When Al<sub>5</sub>InAs<sub>3</sub>P<sub>3</sub> [P3m1] is calculated with DFT-r2SCAN, the bulk modulus B<sub>0</sub> is 79 GPa.

When MgPt8 [I4/mmm] is calculated with MACE-MPA-0 (machine-learned potential), the bulk modulus B<sub>0</sub> is 221 GPa.

We ran PET-MAD-S 1.6 (machine-learned potential) on Rb2K2AgAuSb2 [Pm] and found that its bulk modulus B<sub>0</sub> is 18 GPa.

We ran DFT-r2SCAN on Sn<sub>2</sub>Al<sub>4</sub>FeSc<sub>2</sub> [I4/mmm] and found that its bulk modulus B<sub>0</sub> is 90 GPa.

We ran PET-OMAD-S (machine-learned potential) on NiHf<sub>3</sub>O [Cmcm] and found that its bulk modulus B<sub>0</sub> is 160 GPa.

We ran PET-OMat-S (machine-learned potential) on RuPt2Ni2Ga5 [P4mm] and found that its bulk modulus B<sub>0</sub> is 160 GPa.

We ran DFT-r2SCAN on ScSb [P6<sub>3</sub>/mmc] (started as wurtzite) and found that its bulk modulus B<sub>0</sub> is 54 GPa. As measured, ScSb (Fm-3m) has a bulk modulus of 58 GPa (powder, synchrotron X-ray diffraction under pressure).

When In5BSb6 [C222] is calculated with PET-MAD-S 1.6 (machine-learned potential), the bulk modulus B<sub>0</sub> is 48 GPa.

We ran PET-OMAD-S (machine-learned potential) on Pb<sub>2</sub>AuPt [Pmma] and found that its bulk modulus B<sub>0</sub> is 63 GPa.

We ran DFT-HSE06 on VRh3 [Pm-3m] and found that its bulk modulus B<sub>0</sub> is 295 GPa.

When Fe2Pt2Ni7 [C2/m] is calculated with PET-OMat-S (machine-learned potential), the bulk modulus B<sub>0</sub> is 196 GPa.

We ran DFT-HSE06 on HfNbInC [P-3m1] and found that its bulk modulus B<sub>0</sub> is 155 GPa.

When ZnHgCd<sub>4</sub>S<sub>6</sub> [P3m1] is calculated with DFT-PBEsol, the bulk modulus B<sub>0</sub> is 63 GPa.

When SeO2 [Fm-3m] is calculated with BEEF-vdW, the bulk modulus B<sub>0</sub> is 155 GPa.

When In4Al2P5As [P3m1] is calculated with GFN1-xTB (tight binding), the bulk modulus B<sub>0</sub> is 65 GPa.

When Mo<sub>2</sub>Hf<sub>3</sub>C<sub>2</sub>N<sub>3</sub> [R3m] is calculated with MACE-MPA-0 (machine-learned potential), the bulk modulus B<sub>0</sub> is 272 GPa.

We ran DFT-HSE06 on TiPtGeSi [P4mm] and found that its bulk modulus B<sub>0</sub> is 156 GPa.

When Co<sub>2</sub>Cu<sub>3</sub>Mo [P-6m2] is calculated with MACE-MPA-0 (machine-learned potential), the bulk modulus B<sub>0</sub> is 175 GPa.

We ran DFT-r2SCAN on Sc<sub>2</sub>PSbO<sub>8</sub> [Cmmm] and found that its bulk modulus B<sub>0</sub> is 213 GPa.

When C18H19F2FeN6O3S2 [Cc] is calculated with rVV10 (remark: doubtful: the run may have ended in a false, metastable or unconverged electronic or spin state), the bulk modulus B<sub>0</sub> is 18 GPa.

We ran SevenNet-l3i5 (machine-learned potential) on LaAuO3 [Ama2] (on the lattice of LaCuO3) and found that its bulk modulus B<sub>0</sub> is 135 GPa.

When Be<sub>4</sub>RbAs<sub>3</sub> [P4/mmm] (on the lattice of CsBe4As3) is calculated with DFT-r2SCAN, the bulk modulus B<sub>0</sub> is 40 GPa.

We ran rVV10 on C<sub>6</sub>Br<sub>4</sub>F<sub>8</sub>N<sub>2</sub>O<sub>6</sub> [P-1] and found that its bulk modulus B<sub>0</sub> is 9 GPa.

We ran rVV10 on BiSc<sub>2</sub>SbTe<sub>6</sub> [Cm] and found that its bulk modulus B<sub>0</sub> is 34 GPa.